formula	space group	system	functional	remark	result	measured
Co1 Cu7	Fm-3m	-	EAM (force field)	not the ground state	G_Hill 51.81 GPa; E_VRH 137.8 GPa; C11 170.0 GPa; C12 117.3 GPa; C44 81.23 GPa; ν_VRH 0.330	-
CoIr3Ge2	P-6m2	on the lattice of PtIr3Ge2	r²SCAN	-	mean NN distance 2.533 Å; average Co-site bond length (3 nearest neighbors) 2.455 Å	-
Fe1 Ga2 Mn1 Ni4	P4/mmm	uniaxially strained by +3% along [001], zero transverse strain	AM05	-	spin polarization near the Fermi level -51.83 %; maximum atom-resolved spin moment 3.346 μ_B	-
Al2 Co1 Cr1 Pt2 Ti2	F222	-	TM	-	net magnetization 0.1 Bohr magnetons per atom	-
Co3 Ge2 S2	R-3m	-	LDA	-	average volume per atom 13 Å³ per atom	-
ScGe2SbTe5	P3m1	-	r2SCAN+rVV10	-	calculated Eg 0.4 eV	-
Na2 Si1 Te4 Zn1	I-4	-	vdW-DF-C09	doubtful: it relaxed to a cell whose proportions differ from the given one's by over 8%	calculated direct band gap 1.557 eV	-
Al5 Co1 Cu3 Ni1	P4mm	-	r²SCAN	-	formation energy -0.4 eV atom⁻¹	-
Au3 Sn1 Sr4	Pmm2	-	GGA-PBEsol	-	average volume per atom 30 Å³ per atom	-
Ag2 Ca1 S4 Sn1	I-42m	-	mBJ	-	conduction-band effective mass 0.44 m_0	-
Al1 Ga1 In1 N3	I2_12_12_1	-	mBEEF	doubtful: it includes the strain energy of another functional's geometry	total energy with respect to the Pmm2 configuration with 60% unlike-atom pairs -4.802 meV/atom	-
Si1 Ta6 W1	Pm-3	-	HSE	-	formation energy -0.2 eV atom⁻¹	-
ordered RuSi0.5Ge0.5	P-3m1	-	optPBE-vdW	-	formation energy -0.3 eV atom⁻¹	-
Co1 Cu4 Ni5	P4/mmm	-	SCAN+rVV10	-	net magnetization 0.4 Bohr magnetons per atom	-
Pb1 Te2 Zn1	R3m	-2% (0001) biaxial strain	rVV10	-	hole effective mass mh* harmonically averaged over directions 0.339 m_0; total energy per atom referenced to zero strain 5.549 meV/atom; avg. in-plane stress (+ = tension) -1.284 GPa	-
Bi2 La1 Pb1	P4/mmm	-	LDA	-	formation energy -0.6 eV atom⁻¹	-
Al6 Nb1 Ru2	Fmmm	-	GGA-PBEsol	-	formation energy -0.4 eV atom⁻¹	-
Al6 Co2 Ir1 Rh2 Ru1	Pmm2	ordered Pmm2 structure with 17% unlike-atom pairs	r²SCAN	-	average volume per atom 13 Å³ per atom	-
Hg3 Se4 Te2 Zn3	P3m1	under uniaxial strain of -1.5% in the [0001] direction	Stillinger-Weber (force field)	-	total energy per atom referenced to zero strain 1.269 meV/atom; σ (uniaxial, tension positive) -0.992 GPa	-
Hf1 Se2 Sn1 Te2	Pm	-2% (001) biaxial strain	rev-vdW-DF2	-	average volume per atom 29 Å³ per atom	-
B2 MnPd	Pm-3m	-	r²SCAN	not the ground state; doubtful	⟨vF⟩ 5.448 10⁵ m/s	-
Rh3 Ti1	Pm-3m	-	GGA-PBEsol	-	average volume per atom 14 Å³ per atom	volume = 13.96 Å³/atom (diffraction)
Al3 As5 In4 Sb2	R3m	-2.4% (10-10) biaxial strain	PET-OMat-S (machine-learned potential)	-	total energy per atom referenced to zero strain 10.46 meV/atom; avg. in-plane stress (+ = tension) -2.429 GPa	-
Pb5 Se6 Sn1	P-3m1	under uniaxial strain of +2% in the [0001] direction	r²SCAN	-	calculated direct band gap 0.459 eV	-
As1 C2 Cr4 Ge1	P-6m2	-	GGA-PBEsol	-	near-Fermi-level density of states (DOS, window half-width ≈ 0.2 eV) 0.859 states/eV per atom	-
C4H12F4O2Te2Sn2	P-1	-	HSE06+D3	-	calculated Eg 4.3 eV	-
Eu1 Ni4 Sb2	P4_2/mnm	-	MACE-MPA-0 (machine-learned potential)	-	lowest optical phonon frequency at Γ (imaginary shown as negative) 60.19 1/cm	-
As1 F1 O1	Cc	-	r²SCAN	-	calculated Eg 4.7 eV	-
ordered W0.75Mo0.25S2	Imm2	2 GPa	r2SCAN+D3(BJ)	-	hole effective mass mh* harmonically averaged over directions 0.610 m_0	-
Au1 Ga1 Se2	R-3m	-	r²SCAN	-	G_Hill 14.86 GPa; E_VRH 41.37 GPa; C11 80.95 GPa; C12 32.90 GPa; C13 40.04 GPa	-
Hf2 Mn1	C2/m	keeping the Hf2Mo lattice	HSE	-	near-Fermi-level density of states (DOS, window half-width ≈ 0.2 eV) 0.611 states/eV per atom; spin polarization near the Fermi level 23.51 %; maximum atom-resolved spin moment 4.199 μ_B	-
Hf1 Ni1 Ru1 Ti1	P4mm	-	LDA	-	calculated Eg 0.0 eV	-